Computed values

formula & symmetry & system & functional & remark & net moment [μB/atom] & observed \\
\hline
CoNiInSb (cobalt nickel indium antimonide) & Pmma & +3% biaxial strain in the (100) plane, other dimensions held & DFT-r2SCAN & - & 0.29 & - \\
AgMnSi (silver manganese silicide) & P4/nmm & - & PBEsol+SOC & - & 0.68 & - \\
La3Mn2N3P2 & I4/mmm & - & HISS & - & 0.40 & - \\
NbFe2Pd8 intermetallic & C2/m & - & DFT-HSE06 & - & 0.67 & - \\
CuZrF6 (copper zirconium fluoride) & I4/m & - & OFR2 & - & 0.12 & - \\
MnCo3Al2 & P4/mmm & - & DFT-PBEsol & - & 0.70 & - \\
Ni5Co2Pt4 intermetallic & Cm & - & DFT-HSE06 & - & 0.90 & - \\
LaMn2GeSi & I4mm & spins ferromagnetic & PBEsol+SOC & - & 0.70 & - \\
CrFe5Pt intermetallic & R3m & - & DFT-r2SCAN & doubtful & 1.78 & - \\
Yb2NiPdSb2 (ytterbium nickel palladium antimonide) & P-4m2 & on the lattice of Yb2PdPtSb2 & AM05 & 4f moments left out & 0.00 & - \\
CrAl2 intermetallic & Pnma & spins ferromagnetic & SOGGA & - & 0.50 & - \\
UCoGa intermetallic & P-62m & - & DFT (LDA) & - & 0.25 & saturation moment per atom 0.2167 μB (spontaneous magnetization) \\
CrAu2 intermetallic & I4/mmm & -1.2% uniaxial strain along [001] & DFT-HSE06 & - & 0.00 & - \\
WTi3O8 & Immm & +2.4% biaxial strain in the (001) plane & DFT-HSE06 & - & 0.17 & - \\
MnRu3Co & I4mm & on the lattice of MnFe3Co & DFT-PBEsol & - & 0.72 & - \\
MnVSe3 (manganese vanadium selenide) & P21/m & +2.25% biaxial strain in the (001) plane & r2SCAN+rVV10 & - & 0.00 & - \\